Crystal; Space group; Method; Average volume per atom [A^3/atom]; observed
Tl2Cu2ZrTe4; P4_2/mcm; r2SCAN meta-GGA; 30.2; -
Li2ZrBr6; Fddd; r2SCAN meta-GGA; 28.3; -
NbSeBr; R3m; r2SCAN meta-GGA; 24.4; -
mercury(II) iodide (HgI2); Cmce; r2SCAN+D4; 42.4; HgI2 (P42/nmc): volume = 39.46 Å³/atom (diffraction)